Calculated properties

1. ordered Zn0.5Cd0.5Te (space group P-4m2): PET-OMAD-S (machine-learned potential) isotropic shear modulus μ (Hill approximation) 18.10 GPa, isotropic Young's modulus in the Voigt–Reuss–Hill (VRH) scheme 47.55 GPa, maximum phonon frequency at Γ (simulation cell) 173.5 cm-1, alloy formation enthalpy from the F-43m parent compounds CdTe and ZnTe 10.37 meV atom⁻¹, Hill-averaged Poisson ratio 0.313, longitudinal wave velocity of the polycrystalline aggregate 3.390 km s⁻¹
2. A15 V3Si (space group Pm-3n): GGA-PBE average volume per atom 13 A^3/atom [measured: volume 13.15 Å³/atom (diffraction)]
3. NbVSi (space group P3m1): GGA-PBE average volume per atom 16 A^3/atom
4. rock salt titanium carbide (space group Fm-3m), (110)-plane biaxial strain: -0.8%: GGA-PBEsol average volume per atom 10 A^3/atom [measured: unstrained TiC (Fm-3m): volume 10.13 Å³/atom (diffraction)]
5. gamma-titanium aluminide, (001)-plane biaxial strain: +3%: PET-OMAD-S (machine-learned potential) E_strained − E_unstrained 9.867 meV atom⁻¹, average of the two in-plane principal stresses (tension taken as positive) 2.825 GPa
6. ordered Ge0.25Si0.75 (space group P-4m2), shear strain of +3% between the [110] and [001] directions: LAK E_strained − E_unstrained 4.953 meV atom⁻¹, τ 2.495 GPa
7. silver sulfide (space group Pn-3m): GGA-PBEsol calculated bandgap energy 1.6 eV [measured: Ag2S (P21/c): band gap 1.1 eV]
8. Ag3Ir (space group Pm-3m): vdW-DF-cx (remark: doubtful: it includes the strain energy of another functional's geometry) ΔE_mix vs. Fm-3m Ir and Fm-3m Ag 433.3 meV atom⁻¹